Simulation summary

Crystal, Space group, Functional, Cell volume per atom [Å^3/atom], measured
Mg8MoCd7AlSn15As32, "P-4, #81", r2SCAN+rVV10, 27, -
Hf3Pt2CuInSn2, "P3m1, #156", DFT (r2SCAN), 21, -
SnIrBr5, "C2/m, #12", DFT (r2SCAN), 35, -
TaMn4Cu27, "R3m, #160", DFT (r2SCAN), 12, -
scheelite-type BaMoO4, I41/a, DFT (r2SCAN), 17, "volume = 16.67 Å³/atom (298 K, diffraction)"
zirconium trichloride (ZrCl3), "C2/m, #12", r2SCAN+rVV10, 25, -
NaY11C6, "R-3m, #166", DFT (r2SCAN), 23, -
Sb3NF6, "R3, #146", r2SCAN+rVV10, 18, -
Y2Ti(AsF6)4F6, C2/m, DFT (r2SCAN), 14, -
Mo2SbAs3Te4, P3m1, r2SCAN+rVV10, 27, -
Y3NiAl3Si2, "P-62m, #189", DFT (r2SCAN), 19, -
GeSe, P-3m1, r2SCAN+D4, 26, GeSe (Pnma): volume = 22.57 Å³/atom (diffraction)